Computed values

Y5Si2O12 (C2/m)
functional: r2SCAN
⟨d⟩ from the Si site to its 6 NNs: 1.813 Å

orthorhombic Pb1 Se3 Sn3 Te1 (Amm2)
functional: r2SCAN
atomic volume: 29.7 Å3/atom

orthorhombic Al2 Ge3 Ni1 Pt4 (Amm2)
functional: HSE06
remark: doubtful: it includes the strain energy of another functional's geometry
formation energy from the elements: -0.48 eV atom⁻¹

Pb2CdBeTe4 (P3m1)
functional: MVS
reciprocal of the direction-averaged inverse hole effective mass: 0.630 m_0

rhombohedral Be1 Mg3 S2 Se2 (R3m)
functional: TPSSh
calculated band gap E$_g$: 3.63 eV

orthorhombic Cd4 S2 Se1 Te1 (Amm2), biaxial ε$_∥$ = -0.8%, (100) plane
functional: r2SCAN
E$_{strain}$: 1.075 meV atom⁻¹
average of the two in-plane principal stresses (tension taken as positive): -0.630 GPa

trigonal Al2 Mn2 Si1 (P$\bar{3}$m1)
functional: r2SCAN
magnetization M: 0.96 Bohr magnetons per atom

tetragonal Ca5 Cr1 Ni2 O8 (P4/mmm)
functional: PBEsol
elastic stiffness c13: 91.16 GPa
elastic stiffness c33: 196.8 GPa
elastic stiffness c44: 59.87 GPa
largest atomic spin magnetic moment: 2.625 μ_B
Poisson's ratio from the Hill-averaged bulk and shear moduli: 0.285
speed of sound (longitudinal, polycrystalline): 7.189 km s⁻¹

triclinic C$_{52}$H$_{46}$O$_4$ (P$\bar{1}$), P = 4 GPa
functional: r2SCAN+D3(BJ)
remark: doubtful: the cell isn't fully relaxed
atomic volume: 7.6 Å3/atom
expt.: C52H46O4 (P-1) at ambient pressure: volume = 9.51 Å³/atom (100 K, diffraction)

double perovskite Ba$_2$YSbO$_6$ (Fm$\bar{3}$m)
functional: HSE06
calculated band gap E$_g$: 5.75 eV

trigonal C3 Mo1 Si1 V1 (P3m1)
functional: r2SCAN
atomic volume: 11.5 Å3/atom

cubic Ga12 Ti1 (Im$\bar{3}$)
functional: PBEsol
formation energy from the elements: -0.13 eV atom⁻¹

hexagonal Ba1 Br1 H1 O1 (P6$_3$mc), constrained to the SrHOBr lattice
functional: r2SCAN
calculated band gap E$_g$: 5.37 eV

Rb2K2ZnP2 (R-3m)
functional: LDA
calculated band gap E$_g$: 0.64 eV

trigonal Pt1 S4 Ti1 (P$\bar{3}$m1)
functional: rev-vdW-DF2
density of states N(E) averaged over approximately E$_F$ ± 0.4 eV: 0.248 states/eV per atom

monoclinic Cr3 Pb3 S1 Te5 (Cm)
functional: PET-OMat-S (machine-learned potential)
atomic volume: 28.5 Å3/atom

stannite-type Cu2HgSnTe4, uniaxial [001] strain of -2.4%
functional: r2SCAN
average strain perpendicular to the loading direction: 0.939 %

cubic Ni1 Re1 Sn1 (P$\bar{4}$3m)
functional: LDA (VWN)
density of states N(E) averaged over approximately E$_F$ ± 0.4 eV: 1.085 states/eV per atom
largest atomic spin magnetic moment: 0.001 μ_B

monoclinic Fe1 Mn5 Pt6 (C2/m), constrained to the Ni$_6$Mn$_5$Fe lattice
functional: HSE06
remark: doubtful: it relaxed to a cell whose proportions differ from the given one's by over 8%
calculated band gap E$_g$: 0.00 eV

tetragonal Al3 Cu2 Ir1 (P4/mmm)
functional: LDA (VWN)
density of states N(E) averaged over approximately E$_F$ ± 0.2 eV: 0.325 states/eV per atom

tetragonal In3 Ni4 Ti1 (I4/mmm)
functional: r2SCAN
density of states N(E) averaged over approximately E$_F$ ± 0.2 eV: 0.407 states/eV per atom

MgSnSi2O6 (R-3), R3 order with 75% unlike pairs
functional: r2SCAN+rVV10
atomic volume: 12.4 Å3/atom

monoclinic Au1 I4 O12 Rb1 (C2)
functional: HSE06
calculated band gap E$_g$: 3.74 eV
expt.: band gap = 2.5 eV

KNaBeGeCl6 (R3)
functional: PET-MAD-S 1.6+D3(BJ) (machine-learned potential)
formation energy from the elements: -1.67 eV atom⁻¹